Calculated properties

calcite-type GaBO3 (R-3c), -0.8% uniaxial strain along [0001] / PBEsol / average volume per atom 8.6 Å³ per atom; vs experimental value: unstrained GaBO3 (R-3c): volume = 8.53 Å³/atom (100 K, diffraction)
GaAlN2 (P-4m2), at a pressure of 10 GPa / r2SCAN (remark: without LO-TO splitting) / maximum zone-center phonon frequency (no LO-TO splitting) 830 cm⁻¹
thortveitite-type indium pyrosilicate, +1% axial strain in the [001] direction / SOGGA (remark: without LO-TO splitting) / maximum zone-center phonon frequency (no LO-TO splitting) 1128 cm⁻¹; vs experimental value: unstrained In2Si2O7 (C2/m): highest zone-centre phonon = 1175 cm⁻¹ (infrared spectroscopy)
Rb2CrF5 (P4/mmm), +4.5% biaxial strain in the (001) plane, other dimensions held / LDA / maximum spin magnetic moment on a single atom 2.931 μB